DFT results

| Crystal | Space group | System | experiment | Functional | Static dielectric constant |
|---|---|---|---|---|---|
| cubic boron nitride | - | ε<sub>biax</sub> = -2% in the (001) plane | unstrained BN (F-43m): static permittivity = 7.1 (300 K, infrared reflectivity) | PBE+D4 | 6.7 |
| cesium chloride | Pm-3m | ε<sub>biax</sub> = -4.5% in the (110) plane | unstrained CsCl (CsCl structure, Pm-3m): static permittivity = 7.03 (350 K) | LDA | 6.8 |
| GaAl<sub>2</sub>N<sub>3</sub> | P3m1 | +2% uniaxial strain parallel to [0001] | - | PBEsol | 9.2 |
| silica | Ama2 | ε<sub>biax</sub> = +2% in the (100) plane | unstrained SiO2 (amorphous): static permittivity = 3.78 (298 K) | PBEsol | 3.8 |
| ordered Mg<sub>0.5</sub>Cd<sub>0.5</sub>S<sub>0.5</sub>Se<sub>0.5</sub> | P3m1 | ε<sub>biax</sub> = -1.6% in the (10-10) plane | - | r2SCAN | 7.8 |
| rutile magnesium fluoride | P4<sub>2</sub>/mnm | ε<sub>biax</sub> = -2.4% in the (001) plane | unstrained MgF2 (P42/mnm): static permittivity = 5.1 (ceramic, hot-pressed) | r2SCAN+D3(BJ) | 5.1 |
| zinc selenide | P6<sub>3</sub>mc | keeping the ZnS lattice | unstrained ZnSe (F-43m): static permittivity = 9.1 (unclamped) | PBE | 8.7 |
| ordered Ge<sub>1.5</sub>Si<sub>1.5</sub>N<sub>4</sub> | R3 | - | - | PBEsol | 10.6 |